## ordered Na₁.₅Li₁.₅FeCO₇P [No. 1]
r2SCAN+U results
formation enthalpy: -2.18 eV/atom

## V₃O₃(PO₄)₂ [No. 14]
r2SCAN+U results
μ0M: 0.17 T

## LiTl₂Cr₃F₁₂ [No. 5]
r2SCAN+U results
m* of holes at 3° from the normal to (100): 17 m0

## La₄PtN₂Te₂ [No. 12]
r2SCAN+rVV10 shifted to the HSE06 gap results
theoretical onset–gap separation (E_onset − E_gap): 0.04 eV
direct absorption edge (α = 10 μm⁻¹): 1.98 eV
optical absorption coefficient for vertical transitions at a wavelength of 589 nm: 15 per μm
ideal solar cell efficiency η (thickness L = 0.5 μm, direct absorption): 31.6 %

## InV₂Cl₆ [No. 162]
r2SCAN+U+rVV10 results
local magnetic moment on In: -0.25 μ_B
local magnetic moment on V: 2.39 μ_B
local magnetic moment on Cl: -0.04 μ_B

## FrPtP [No. 14]
r2SCAN+rVV10 results
⟨q_Bader⟩(Fr): 0.75 e
⟨q_Bader⟩(Pt): -0.52 e
⟨q_Bader⟩(P): -0.22 e

## Ba₅Sb₂O₂ [No. 123]
r2SCAN+rVV10 results
band-gap shift per unit pressure: -21.1 meV/GPa
theoretical change in band gap per unit volumetric strain: 0.89 eV
theoretical volume deformation potential of the minimum direct band gap: 0.89 eV
bulk modulus B: 42.2 GPa

## Mg₄Pt₂InSi [No. 187]
DFT (r2SCAN) results
plasma frequency: 4.86 eV
Fermi velocity vF (rms): 10.3 ×10⁵ m/s
figure of merit ρ0λ: 22.1 ×10⁻¹⁶ Ω m²
lowest plasma frequency ωp: 1.28 eV
largest principal value of ωp: 5.88 eV
electrical resistivity times electron mean free path (ρ·λ) for transport along the best axis: 15.2 ×10⁻¹⁶ Ω m²

## Mg₂MnMoO₆ [No. 1]
r2SCAN+U results
Mo quadrupolar coupling constant CQ (absolute value): 1.27 MHz
max. NQR freq. (Mo): 0.344 MHz

## ordered CdSe₀.₂₅S₀.₇₅ [No. 31]
r2SCAN+rVV10 results
average QTAIM atomic volume of Cd: 20.9 Å^3
average QTAIM atomic volume of Se: 34.1 Å^3
average QTAIM atomic volume of S: 29.8 Å^3

## Ti₂NiB₂ [No. 127]
DFT (r2SCAN) results
Ti 3d projected DOS at the Fermi level (states/eV per Ti atom): 0.84
Ni 3d projected DOS at the Fermi level (states/eV per Ni atom): 0.61
B 2p projected DOS at the Fermi level (states/eV per B atom): 0.13

## HgOsO₄ [No. 15]
hybrid DFT (HSE06) results
theoretical bandgap energy: 0.00 eV

## BaBSe3 [C2/m]
r2SCAN+rVV10 results
average QTAIM atomic volume of Ba: 27.1 Å^3
average QTAIM atomic volume of B: 8.6 Å^3
average QTAIM atomic volume of Se: 35.1 Å^3

## KIn₂CrF₆ [No. 58]
r2SCAN+U results
CBM effective mass: 1.30 m0

## HfRhIn [No. 63]
DFT (r2SCAN) results
spectral width of the hyperbolic regime: 0.00 eV
mean ε2 over 800–2500 nm (interband only, no Drude term): 42

## ZrTaS₄ [No. 12]
r2SCAN+rVV10 results
Zr 4d electron count per atom (filled states): 2.7
Ta 5d electron count per atom (filled states): 3.7
S 3p electron count per atom (filled states): 4.5
occupied S 3p band centre relative to EF: -3.83 eV

## RbTl₂Sn₂I₇ [No. 44]
r2SCAN+rVV10 results
Rb-site Vzz: -1.54 ×10²¹ V/m²
η of the EFG at Rb: 0.44
Rb quadrupolar coupling constant CQ (absolute value): 4.96 MHz
max. NQR freq. (Rb): 2.56 MHz
Tl-site Vzz: 4.85 ×10²¹ V/m²
η of the EFG at Tl: 0.80

## Pd₄AuB [No. 15]
DFT (r2SCAN) results
shortest Pd–B bond length: 2.05 Å
shortest Pd–Au bond length: 2.80 Å

## Na₄CuPoO₆ [No. 15]
DFT (r2SCAN) results
conduction-band density-of-states effective mass: 0.72 m0
NC (300 K): 1.5e+19 per cm³
splitting between the lowest CB and the next like-spin CB: 0.45 eV
effective mass of holes: 34 m0
valence-band density-of-states effective mass: 15 m0
effective DOS Nv (T = 300 K): 1.4e+21 per cm³

## Li₃ScCd₄ [No. 123]
DFT (r2SCAN) results
spectral width of the hyperbolic regime: 0.00 eV
mean ε2 over 800–2500 nm (interband only, no Drude term): 30

## TaNiCu₂ [No. 59]
DFT (r2SCAN) results
Ta 5d electron count per atom (filled states): 4.2
occupied Ta 5d band centre relative to EF: -3.07 eV
Ni 3d electron count per atom (filled states): 8.8
occupied Ni 3d band centre relative to EF: -2.37 eV
Cu 3d electron count per atom (filled states): 9.6
occupied Cu 3d band centre relative to EF: -3.64 eV

## Li2Hg2In [P4/mbm]
DFT (r2SCAN) results
In quadrupolar coupling constant CQ (absolute value): 92.3 MHz
max. NQR freq. (In): 15.4 MHz

## Na₄HgBi₂ [No. 166]
r2SCAN+rVV10 shifted to the HSE06 gap results
n⊥c (λ = 589 nm): 2.67
c-axis refractive index at 589 nm: 6.77

## RbTlSbF5 [Cmcm]
DFT (r2SCAN) results
hole effective mass along b: 3.0 m0
hole effective mass along the c axis: 5.1 m0
a-axis hole mass mh,a: 5.6 m0

## Nb₅ZnSb₂ [No. 140]
DFT (r2SCAN) results
CIE 1976 lightness: 79
a* coordinate in CIELAB color space: 1
CIE b*: 3
C* (CIELAB color): 3

## Tl₃Bi₂NpSe₆ [No. 12]
r2SCAN+rVV10 results
energy above hull (E_hull): 3 meV atom⁻¹
crystal binding energy relative to isolated atoms: 3.56 eV/atom
density ρ: 8.11 g/cc
E_form (SOC): -0.692 eV/atom

## Rb₃Li₂HgF₈ [No. 164]
DFT (r2SCAN) results
DOS at the Fermi level (SOC included): 0.61 per eV per atom

## KSnPS₄ [No. 14]
DFT (r2SCAN) results
second-order elastic constant C46: 3.9 GPa

## Sc2Au2Ga [P4/mbm]
DFT (r2SCAN) results
average QTAIM atomic volume of Sc: 11.0 Å^3
average QTAIM atomic volume of Au: 26.4 Å^3
average QTAIM atomic volume of Ga: 22.1 Å^3

## Tl₃YSb₂Se₆ [No. 12]
r2SCAN+rVV10 results
energy above hull (E_hull): 5 meV atom⁻¹
crystal binding energy relative to isolated atoms: 3.56 eV/atom
density ρ: 6.92 g/cc
E_form (SOC): -0.752 eV/atom

## AgRuO₃ [No. 148]
DFT (r2SCAN) results
electron mass m* in the basal (ab) plane: 5.5 m0
electron m* (∥ c): 3.3 m0

## EuBr₃·6H₂O [No. 13]
r2SCAN+rVV10 results
atomic volume: 12.2 Å^3/atom
experimental value: volume 12.55 Å³/atom (293 K, diffraction)